Calculated properties

[r²SCAN] ZrPtSn2S8 (space group C2/m): hole effective mass (harmonic mean over directions) = 0.945 m₀
[HSE06] Cd5SeTe4 (space group I-4m2, no. 119): computed Eg = 1.41 eV [expt.: Cd5SeTe4 (alloy, F-43m): band gap = 1.43 eV (photoluminescence)]
[PET-OMAD-S (machine-learned potential)] Nb4Au (space group Fmmm, no. 69), -2.4% uniaxial strain along [001]: elastic strain energy = 3.700 meV atom⁻¹, uniaxial stress (tension positive) = -2.817 GPa
[vdW-DF-cx] ZrIr6Al (space group P4/mmm): computed Eg = 0.00 eV
[v2-sregTM] Ca2IrZnO6 (space group C2/m, no. 12): net magnetic moment μ = 0.30 μ_B/atom
[PET-OMat-S (machine-learned potential)] Hf2GaC (space group R3m), at 4 GPa: volume per atom = 16.0 Å^3/atom
[TM] CaAg2Ge2 (space group I4/mmm), +3% biaxial strain in the (001) plane (remark: doubtful: the cell isn't fully relaxed): volume per atom = 20.4 Å^3/atom [expt.: unstrained CaAg2Ge2 (I4/mmm): volume = 20.49 Å³/atom (diffraction)]
[AM05] Heusler TiFe2Sn (space group Fm-3m, no. 225): mean density of states in a window of roughly ±0.2 eV centred on EF = 0.279 states/eV per atom, average electron speed at the Fermi level = 1.539 10⁵ m/s
[GGA-PBEsol] Al5P2As2Sb (space group R3m, no. 160) (remark: doubtful: the gap is so narrow that the bands may be inverted): electron band mass = 0.32 m₀
[GGA-PBEsol] hexagonal Mn5Ge3 (space group P63/mcm, no. 193), +2.4% biaxial strain in the (0001) plane: computed Eg = 0.00 eV [expt.: unstrained Mn5Ge3 (P63/mcm): band gap = 0 eV (metallic, no gap)]
[mTASK] InAl3As3P (space group Amm2, no. 38), +3% shear strain between [100] and [001]: median energy of optical transitions = 5.944 eV
[HSE06+D3(BJ)] SnGeBi4Se8, sheet, +2% biaxial strain in its plane: computed Eg = 0.00 eV